Simulation summary

formula, space group, case, theory, remark, maximum zone-center phonon frequency (no LO-TO splitting) [1/cm], experimental value
CsGeI3, R3m, -1% biaxial strain in the (11-20) plane, PBEsol, without LO-TO splitting, 127, -
LaYPt4Si4, #99, -, PET-MAD-S 1.6 (machine-learned potential), without LO-TO splitting, 368, -
PbGe3, P-4m2, -, PBEsol, without LO-TO splitting, 241, -
Fe4CoNi3, #99, -, MEAM (force field), without LO-TO splitting, 288, -
chalcopyrite CdGeAs2, #122, -, LDA, without LO-TO splitting, 264, highest zone-centre phonon 273.7 cm⁻¹ (room-temperature micro-Raman)
CaHBr, #129, biaxially strained by +1% in the (001) plane, r²SCAN+D3(BJ), without LO-TO splitting, 1036, -
NiCu2, I4/mmm, -, rev-vdW-DF2, without LO-TO splitting, 253, -
galena (PbS), -, biaxially strained by +1.5% in the (001) plane, PBE, doubtful; without LO-TO splitting, 54, "unstrained PbS (Fm-3m): highest zone-centre phonon 65.04 cm⁻¹ (300 K, zone-centre TO phonon)"